DFT results

AlFe8 (R-3) / DFT (r2SCAN) / magnetization M 2.24 Bohr magnetons per atom
Zr3RhO (Cmcm) / r2SCAN+rVV10 / magnetization M 0.00 Bohr magnetons per atom
RaMo3O10 (P21/c) / r2SCANh / magnetization M 0.00 Bohr magnetons per atom
wurtzite-stannite HgCu2GeS4 (Pmn21) / hybrid DFT (HSE06) / magnetization M 0.00 Bohr magnetons per atom
Nd3Co13B2 (P6/mmm) / DFT (r2SCAN) (remark: 4f moments left out; the magnetic order is undecided) / magnetization M 0.95 Bohr magnetons per atom; vs measured: saturation moment per atom 1.156 μB (1.5 K, magnetisation)
W3P (I-42m) / DFT (PBEsol) / magnetization M 0.00 Bohr magnetons per atom
Pt2Se3 (R-3m) / optB86b-vdW / magnetization M 0.00 Bohr magnetons per atom
TiMnLiO4 (C2/c) / r2SCAN+U / magnetization M 0.00 Bohr magnetons per atom
CuHg2BS4 (I-4) / r2SCANh / magnetization M 0.00 Bohr magnetons per atom
PuSr3O6 (R-3) / DFT (r2SCAN) (remark: the magnetic order is undecided) / magnetization M 0.20 Bohr magnetons per atom
ZnAg2SiSe4 (I-4) / hybrid DFT (HSE06) / magnetization M 0.00 Bohr magnetons per atom
C40 Sn2Hf / DFT (r2SCAN) / magnetization M 0.00 Bohr magnetons per atom
LTT CoLa2O4 / r2SCAN+U / magnetization M 0.00 Bohr magnetons per atom
Pd7Li (Fm-3m) / DFT (r2SCAN) (remark: the magnetic order is undecided) / magnetization M 0.20 Bohr magnetons per atom
TaPbSe2 (P-6m2) / DFT (r2SCAN) / magnetization M 0.00 Bohr magnetons per atom
La2PoI2 (P-3m1) / rev-vdW-DF2 / magnetization M 0.00 Bohr magnetons per atom